First-principles data

Crystal  Space group  Case  Method  Remark  Result  lab value
AlMoReO8  P-1  -  DFT (r2SCAN)  -  magnetic moment per atom 0.00 μ_B/atom  -
Na2HfCl6  P2_1/c  -  r2SCAN+rVV10  -  magnetic moment per atom 0.00 μ_B/atom  -
14 µm of 3C-BP, doped to 2e15 cm⁻³  -  -  VASP (mBJ)  -  V_(BR) 763 V; maximum electric field at breakdown 0.815 MV/cm; E-field for an electron avalanche coefficient of 10⁴ cm⁻¹ 1.00 MV/cm; electron drift velocity vd at breakdown 1.27 10⁷ cm/s  -
PbAl12O19  P63/mmc  -  DFT (r2SCAN)  -  calculated density 4.69 g/cm^3; formation energy with respect to competing phases 5 meV atom⁻¹; E_coh per atom 6.30 eV per atom  density = 4590 kg/m³
CsCl-type GdCu(100) surface  -  -  PET-MAD  -  MLIP transition-state energy for NH3 dissociation on MLIP-relaxed structures -0.46 eV; MLIP molecular adsorption energy of NH3 (MLIP-relaxed structures) -0.79 eV; co-adsorption energy of neighbouring NH3 fragments from a machine-learning interatomic potential at its own optimised geometries -1.92 eV  -
solid solution of 10 mol% ZnTe in CdTe, Li-doped at a level of 10^18.9 cm⁻³, grown under hydrogen (10^0 bar, 1000 °C, anion share 0.5) and thermally annealed at 600 °C  -  -  VASP (PBEsol)  -  log₁₀(p/cm⁻³) 18.75; acceptor level above the valence band maximum 0.0493 eV; decimal logarithm of the compensation charge density in cm⁻³ 17.96; log10 of the solubility limit in cm⁻³ 21.39; supersaturation of the dopant -0.556 eV  -
Li2Ca4O5  P-3m1  -  DFT (r2SCAN)  -  calculated density 3.13 g/cm^3; formation energy with respect to competing phases 8 meV atom⁻¹; E_coh per atom 5.21 eV per atom  -
Bi-doped Ge(001) in Sb ambient (Δμ_Sb = −0.42 eV)  -  -  VASP (PBE)  -  surface free energy γs 0.612 J m-2; chemical potential Δμ at clearing -0.635 eV; chemical-potential margin to the nearest phase boundary 0.22 eV; energy change on segregation -1.47 eV  -
rock salt ZrS  Fm-3m  -  DFT-PBE  -  volume 17.9 Å³ per atom  ZrS (P4/nmm): volume = 19.88 Å³/atom (diffraction)
tantalum-doped MoS2 with a dopant concentration of 10^20.7 cm⁻³, annealed at 675 °C after growth at 800 °C, an anion share of 1 and a hydrogen partial pressure of 10^−4 bar  -  -  VASP (PBEsol with hybrid band edges)  hydrogen from H2 or its compound with the anion, whichever gives it the lower chemical potential; an upper limit  decimal logarithm of the compensation charge density in cm⁻³ 12  -
Na2MoO4  Fd-3m  ion: Na, by: vacancy, directions: 3  r2SCAN (on a learned potential's structures, which DFT didn't relax again where its forces were small, with any size correction from that potential's own relaxations)  -  sodium vacancy migration energy for three-dimensional diffusion 0.53 eV  -
Gd2Ni4GaP3  P4mm  -  DFT (r2SCAN)  -  ΔHf -0.97 eV per atom  -